CrLiTe₂ (P-3m1, #164) | DFT-HSE06 | maximum spin magnetic moment on a single atom: 3.295 μB [measured: ordered moment 3.09 μB (for Cr, 1.8 K, neutron powder diffraction)]
W3MoO12 (I4mm) | DFT-r2SCAN | volume: 14 Å^3/atom
Ni7Li3 (C2/m) | DFT-r2SCAN (remark: doubtful: it includes the strain energy of another functional's geometry) | formation energy from the elements: 0.1 eV/atom
SnMn₃ (P6₃/mmc, #194), under 2 GPa pressure | DFT-PBEsol | change in cell volume: -1.148 %
Zn2GeO4 (R-3), -3% uniaxial strain along [0001] | PET-OMAD-S+D3(BJ) (machine-learned potential) | strain energy Es: 5.819 meV/atom | uniaxial stress σ (positive in tension): -4.697 GPa
C4H5BrClN3 (P-1), at 1 GPa | PBEsol+D3(BJ) (remark: doubtful) | hole effective mass (harmonic mean over directions): 1.486 mₑ
Zn₂PtMn (I4/mmm, #139), under 3 GPa pressure | SevenNet-l3i5 (machine-learned potential) | shear modulus (VRH average): 41.94 GPa | VRH Young's modulus: 114.8 GPa | elastic stiffness constant C11: 195.0 GPa | elastic stiffness constant C12: 109.2 GPa | elastic stiffness constant C13: 136.6 GPa | elastic stiffness constant C33: 155.1 GPa
Al₇NiFe₂Ru₄ (C2/m, #12) | PET-OMat-S (machine-learned potential) | wavenumber of the lowest-lying optical phonon at the Brillouin zone centre (negative if imaginary): 119.8 cm-1
Pt₇Nb₂ (C2/m, #12) | PET-OMat-S (machine-learned potential) | incompressibility: 221 GPa
CrInO4 (P-3m1), on the lattice of MoInO4 | DFT-HSE06 | average nearest-neighbor distance: 1.798 Å | mean bond length between the Cr site and its 4 nearest neighbours: 1.639 Å
IrLiSi₂O₆ (R3, #146) | DFT-r2SCAN (remark: doubtful) | hole effective mass (harmonic mean over directions): 3.031 mₑ
CdMgCa₄P₂As₂ (Cm, #8), under biaxial strain of +0.5% in the (001) plane | r2SCANh | calculated smallest direct gap: 2.250 eV